In2Ga2AlSb5 (C2), Cd substituting for Ga (site 2 of 2), 1 in 6
functional: PBEsol
substitutional energy: 0.49 eV

AgInCr4Se8 (F-43m), neutral Ag-on-Se antisite (next to 3 Cr and 1 In), 28-atom cell, from the pure elements
functional: PET-OMat-S (machine-learned potential)
defect formation energy: 2.46 eV

SnNiCu<sub>2</sub>(001) (Cmcm), film thickness 8.7 Å
functional: r2SCAN
remark: doubtful
density of states within about 0.2 eV of the Fermi energy: 0.430 states/eV per atom

HgCd<sub>2</sub>S<sub>2</sub>Te (P3m1), neutral tellurium-on-mercury antisite defect, periodic cell with 24 atoms
functional: PBEsol
theoretical E<sub>LUMO</sub> − E<sub>HOMO</sub>: 0.046 eV

AlGaInP<sub>3</sub>(010) (Cm), film thickness 4.0 Å
functional: PBE
IP: 5.68 eV

Cd<sub>2</sub>PI (R3m)
functional: PET-MAD-S 1.6 (machine-learned potential)
ΔH<sub>f</sub>: -0.39 eV per atom

AlGaO<sub>3</sub>, tin at the gallium position in a sheet, 1-in-7 replacement
functional: AM05
remark: doubtful: the moment doesn't fit the electron count, so bands are partly filled on this k-mesh
net spin magnetisation per cell: 0.777 Bohr magnetons
largest local spin magnetic moment μ<sub>spin</sub>: 0.174 Bohr magnetons

NiMnP<sub>2</sub>S<sub>6</sub> (C2)
functional: PBEsol
largest local spin magnetic moment μ<sub>spin</sub>: 3.970 Bohr magnetons

Sn<sub>8</sub>PtPd(100) (C222), film thickness 6.4 Å
functional: PBE
density of states within about 0.2 eV of the Fermi energy: 0.319 states/eV per atom

CoFe (Pm-3m)
functional: PET-OMat-S (machine-learned potential)
mean atomic volume: 11.5 Å^3/atom
experimental value: volume = 11.66 Å³/atom (diffraction)

Ca<sub>3</sub>GeS (Pnma), nitrogen at the sulfur position, 12.5% N doping
functional: HSE06
theoretical max. energy gap near E<sub>F</sub>: 0.860 eV
largest local spin magnetic moment μ<sub>spin</sub>: 0.102 Bohr magnetons

Nb<sub>2</sub>VTiO<sub>8</sub> (Immm)
functional: HSE06
largest local spin magnetic moment μ<sub>spin</sub>: 1.523 Bohr magnetons

Mg2ZnO3 (P21/m), (100) surface, 5.1 Å film
functional: LDA
surface formation energy: 2.63 J m-2

ordered CuIn<sub>0.5</sub>Ga<sub>0.5</sub>O<sub>2</sub> (P-6m2), fluorine at the oxygen position (site 4 of 4), 1-in-24 replacement
functional: PBE
theoretical E<sub>LUMO</sub> − E<sub>HOMO</sub>: 0.000 eV

ordered MgSn<sub>0.5</sub>Si<sub>0.5</sub>N<sub>2</sub>(100) (I-4), film thickness 4.7 Å
functional: PBE+D3
remark: doubtful: it includes the strain energy of another functional's geometry
surface formation energy: 1.83 J m-2

Cd2Zn6SeS5Te2 (Cmm2)
functional: HSE06@PBE
theoretical E<sub>g</sub>: 1.67 eV